Simulation summary

trigonal C3 Hf5 Nb1 Ta1 (P3m1)
functional: r²SCAN
formation energy: -0.53 eV/atom

tetragonal Cd1 Hg2 Te4 Zn1 (I-4)
functional: SG4
formation energy: -0.23 eV/atom

Ba2SrPbS4 (P2/m)
functional: DFT-LDA
remark: doubtful: it includes the strain energy of another functional's geometry
formation energy: -1.81 eV/atom

trigonal Al1 As1 Ga1 Sb1 (P3m1)
functional: DFT-LDA
formation energy: -0.20 eV/atom

rhombohedral Pb2 Sb2 Sr1 (R-3m)
functional: LAK
formation energy: -0.55 eV/atom

Fe3RhSi4 (R3)
functional: GGA-PBEsol
formation energy: -0.66 eV/atom

orthorhombic Ca3 Sr3 Zn2 (Pmm2)
functional: GGA-PBEsol
formation energy: -0.08 eV/atom

hexagonal Ga5 Pt1 Sc3 (P-62m)
functional: SCAN+rVV10
formation energy: -0.96 eV/atom

tetragonal Ge1 Te3 (P4/mmm)
functional: MACE-MPA-0 (machine-learned potential)
formation energy: -0.03 eV/atom

monoclinic Li2 Na2 O4 Ta1 (C2/m)
functional: HSE
remark: doubtful: it includes the strain energy of another functional's geometry
formation energy: -2.10 eV/atom

tetragonal Cu8 Ge1 (I4/mmm)
functional: AM05
remark: doubtful: it includes the strain energy of another functional's geometry
formation energy: -0.02 eV/atom

monoclinic C1 Hf3 N2 (C2/m), C2/m-ordered, unlike-pair fraction 44%
functional: r²SCAN
formation energy: -1.78 eV/atom

ScTi3Bi2P2 (P3m1), P3m1 order with 26% unlike pairs
functional: rMS-RPBEl
remark: doubtful: it includes the strain energy of another functional's geometry
formation energy: -0.84 eV/atom

tetragonal Ag1 Tl5 (P4/mmm)
functional: OFR2
remark: doubtful: it includes the strain energy of another functional's geometry
formation energy: 0.06 eV/atom

orthorhombic P1 Si1 Te2 Y4 (Imma)
functional: PET-OMAD-S (machine-learned potential)
formation energy: -1.35 eV/atom

Rb2CrCl2Br2 (I4/mmm)
functional: GGA-PBEsol
formation energy: -1.51 eV/atom

cubic In2 O1 Sr6 (Fm-3m)
functional: vdW-DF
formation energy: -0.96 eV/atom

tetragonal Al1 Co2 Mn1 (P4_2/mmc)
functional: r²SCAN
formation energy: -0.35 eV/atom
experimental value: Al1 Co2 Mn1 (alloy, Pm-3m): formation enthalpy -110.4 kJ/mol (298 K, high-temperature direct synthesis calorimetry)

rhombohedral O6 Ti1 Y3 (R3)
functional: r²SCAN
formation energy: -3.62 eV/atom

Sc3Au2Cu (P-3m1)
functional: HSE
formation energy: -0.68 eV/atom

HfZrN2 (P-6m2), started as P-6m2
functional: revTPSS
remark: doubtful: it includes the strain energy of another functional's geometry
formation energy: -1.83 eV/atom

rhombohedral Bi1 La1 Mg2 O6 (R3), R3-ordered, unlike-pair fraction 62%
functional: GGA-PBEsol
formation energy: -2.27 eV/atom

orthorhombic Hf1 N2 Ti1 Zr2 (Amm2)
functional: SCAN
formation energy: -1.41 eV/atom

monoclinic Nb2 Te6 W1 (C2/m)
functional: MACE-MPA-0 (machine-learned potential)
remark: doubtful: it includes the strain energy of another functional's geometry
formation energy: -0.34 eV/atom

monoclinic C3 Ge4 Pb1 Si6 (Cm)
functional: GGA-PBEsol
formation energy: 0.17 eV/atom

tetragonal Bi1 Ga1 Pt2 Zr2 (I-42d)
functional: r²SCAN
formation energy: -1.00 eV/atom

monoclinic Ag1 Co1 (P2_1/m)
functional: r²SCAN
formation energy: 0.36 eV/atom

tetragonal Cd4 Mg1 S1 Te4 (I-4m2)
functional: r²SCAN
formation energy: -0.69 eV/atom

tetragonal Al4 Fe1 Sc2 Si2 (I4/mmm)
functional: SevenNet-l3i5 (machine-learned potential)
formation energy: -0.57 eV/atom

AlGa3Te6 (R-3)
functional: GGA-PBEsol
formation energy: -0.16 eV/atom

Cd2Zn2SeTe3 (Pmm2)
functional: r²SCAN
formation energy: -0.60 eV/atom

orthorhombic Al2 Bi1 O8 Sb1 (Immm)
functional: r²SCAN
formation energy: -2.12 eV/atom